Simulation summary

We ran optB88-vdW on InAl3STe5 (Cm, no. 8) and found that its theoretical band gap is 0.81 eV.
When C28H20N2O2S2 (P21/c) (at 1.5 GPa) is calculated with PBEsol+D3(BJ), the theoretical band gap is 1.10 eV.
When MgAu2Ga (Fm-3m) (on the lattice of MgAu2Al) is calculated with hybrid DFT (HSE06), the theoretical band gap is 0.00 eV.
We ran DFT-PBEsol on HgZn3Se2Te2 (Pmm2, no. 25) and found that its theoretical band gap is 0.26 eV.
When LaAlSe2 (Cm, no. 8) is calculated with hybrid DFT (HSE06), the theoretical band gap is 0.85 eV.
We ran MS1 on Y2MgAl (P4/mmm) and found that its theoretical band gap is 0.00 eV.
When Au4Ag2Cd3 (C2/m) (-0.8% biaxial strain in the (010) plane) is calculated with hybrid DFT (HSE06), the theoretical band gap is 0.00 eV.
When triclinic Ag2Mo2O7 (-1% (100) biaxial strain) is calculated with hybrid DFT (HSE06), the theoretical band gap is 3.42 eV. In experiments on unstrained Ag2Mo2O7 (P-1), the band gap is 2.63 eV (diffuse reflectance).
We ran rVV10 on C16H22Br6F2N2Sn (P-1, no. 2) and found that its theoretical band gap is 1.74 eV. Measurements on C16H22Br6F2N2Sn (P-1) find an optical gap of 2.58 eV.
When HP3-SiS2 (pressurized to 3 GPa) is calculated with hybrid DFT (HSE06), the theoretical band gap is 3.77 eV.
We ran hybrid DFT (HSE06) on CdZnSSe (R3m, no. 160) (shear strain of +1.12% between the [1-100] and [0001] directions) and found that its theoretical band gap is 1.80 eV. In experiments on Cd0.5Zn0.5S0.5Se0.5 (wurtzite, P63mc), the band gap is 2.43 eV (film, 300 K, optical transmission).
We ran DFT (r2SCAN) on WNi3AlGa (P4mm) and found that its theoretical band gap is 0.00 eV.
We ran HSE06+D3(BJ) on In2Ga2Te3O3 (Cm) and found that its theoretical band gap is 0.00 eV.
We ran SCAN on HfBi2Sb (Cmc21) and found that its theoretical band gap is 0.00 eV.
When TiCr2 (Fd-3m) (at 4 GPa) is calculated with r2SCAN+rVV10, the theoretical band gap is 0.00 eV.
When Ag2HgSiSeTe3 (Cm, no. 8) (Cm ordering, 67% unlike pairs) is calculated with M06-2X, the theoretical band gap is 3.19 eV.
We ran GW (G0W0 from HSE06) on Au5LaS4 (P-1, no. 2) and found that its theoretical band gap is 1.60 eV.
We ran HSE12s on Si (I4/mmm) and found that its theoretical band gap is 0.00 eV. As measured, Si (phase not stated) has a band gap of 1.12 eV (indirect, intrinsic).
When Fe2Pd7 (Fmmm, no. 69) (magnetic moments reversed on every other (100) plane) is calculated with DFT (r2SCAN), the theoretical band gap is 0.00 eV.
We ran PBEsol+DMFT on Co2Pt2Ni3 (R-3m, no. 166) (uniaxial strain ∥ [1-100]: -2.4%) and found that its theoretical band gap is 0.00 eV.
We ran revPBE0 on ZrTe5 (Cmcm, no. 63) (uniaxial strain ∥ [001]: -0.75%) and found that its theoretical band gap is 0.53 eV. As measured, unstrained ZrTe5 (orthorhombic Cmcm) has a band gap of 0.01 eV (single crystal, 2 K, magneto-optical transmission).
We ran DFT-PBEsol on Rb2KAg3Sb2 (R-3m) (+1% biaxial strain in the (10-10) plane) and found that its theoretical band gap is 1.26 eV.
When C10H10Br6IN2P (C2/m) is calculated with DD-r2SCANH, the theoretical band gap is 3.11 eV.
We ran WC on layered LiCrO2 (R-3m) (+1.6% uniaxial strain along [0001]) (remark: not the ground state) and found that its theoretical band gap is 0.89 eV.
When XeF3 (P21/c, no. 14) is calculated with DD-RSH-CAM, the theoretical band gap is 8.02 eV.
We ran DFT (r2SCAN) on Nb8Fe (I4/mmm, no. 139) and found that its theoretical band gap is 0.00 eV.
When In2GaSe2S (P3m1, no. 156) (shear strain of +1.2% between the [1-100] and [0001] directions) is calculated with HSE06+D3(BJ), the theoretical band gap is 1.37 eV.
When Cd2Be3Se5 (I-4m2, no. 119) is calculated with hybrid DFT (HSE06), the theoretical band gap is 2.74 eV.
We ran PBEsol+DMFT on BiTiO3 (P63/mmc, no. 194) (fixed GdTiO3 cell) and found that its theoretical band gap is 0.00 eV.
We ran DFT-PBEsol on Sc2W2BC2 (P1, no. 1) (+1.6% (001) biaxial strain) and found that its theoretical band gap is 0.00 eV.
We ran AM05 on BaSr2Ca3 (P4/mmm, no. 123) (+2% (100) biaxial strain) and found that its theoretical band gap is 0.00 eV.
We ran DFT (r2SCAN) on Ti5VAlC3 (R3m) (+1% uniaxial strain along [0001]) and found that its theoretical band gap is 0.00 eV.